| Formula | Space group | Case | Method | Remark | Result | experiment |
|---|---|---|---|---|---|---|
| BiSbTe3 | - | sheet, +3% biaxial strain in its plane | rSCAN | - | electron affinity (EA) 4.76 eV | - |
| MgCo2O4 | Pmmn | -2.4% biaxial strain in the (100) plane | GGA-PBE | - | strain energy 12.38 meV atom⁻¹; mean biaxial stress (tension positive) -8.704 GPa | - |
| RuCoBr6 | P-31m | - | LDA | doubtful: the smearing may have much effect on the result | total magnetic moment per atom 0.11 μB/atom | - |
| Ag2HgSiTe4 | I-42m | - | GGA-PBEsol | - | minimum optical phonon frequency ω_min at the Γ point (imaginary modes negative) 22.78 cm⁻¹ | - |
| Ti2Ta2NbVC6 | Amm2 | uniaxial strain ∥ [001]: -4.5% | CHGNet 0.3.0 (machine-learned potential) | - | volume per atom 10.5 Å3/atom | - |
| CdZn4Se5 | R3m | - | WC | - | calculated E_gap 0.95 eV | Cd0.2Zn0.8Se (alloy, zincblende, F-43m): band gap = 2.37 eV (film, 300 K, spectroscopic ellipsometry) |
| Fe2CoPt2Ir3 | Pmm2 | under biaxial strain of -2% in the (010) plane | GGA-PBEsol | - | lattice constant a 3.637 Å; length of lattice vector b 3.877 Å; unit-cell edge length c 7.374 Å; mass density 18.17 g/cm³; average nearest-neighbor distance 2.561 Å; shortest Fe nearest-neighbour distance 2.535 Å | - |
| Ti2IrPdSi4 | Pm | - | r²SCAN | - | shortest Si nearest-neighbour distance 2.401 Å; longest Si–X distance (X = first-shell neighbor) 2.942 Å | - |